| Crystal | Space group | System | Theory | Remark | Result | measured |
|---|---|---|---|---|---|---|
| CaTl$_2$Br$_4$(100) surface | C2/m, #12 | film thickness 12.2 Å | r2SCAN+SOC | doubtful: it includes the strain energy of another functional's geometry | γ$_{surf}$ 0.08 J m⁻² | - |
| BaCa$_2$Zn$_2$Ga$_2$(11-20) surface | R-3m, #166 | film thickness 11.4 Å | GGA-PBEsol | - | γ$_{surf}$ 0.85 J m⁻² | - |
| CoPd | - | (10-10) slab, roughly 9 Å in thickness, a {211} face of the cubic parent, outermost palladium substituted with copper | GGA-PBEsol | - | magnetic moment 0.99 μB per atom | - |
| L21 TaCo$_2$Al | - | - | r2SCAN+SOC | - | average DOS within approximately ±0.4 eV of the Fermi level 0.225 states/eV per atom; maximum site-projected spin moment 1.145 Bohr magnetons; highest atom-resolved orbital moment m$_L$ in absolute value 0.045 Bohr magnetons | ordered moment 0.75 μB (for Co) |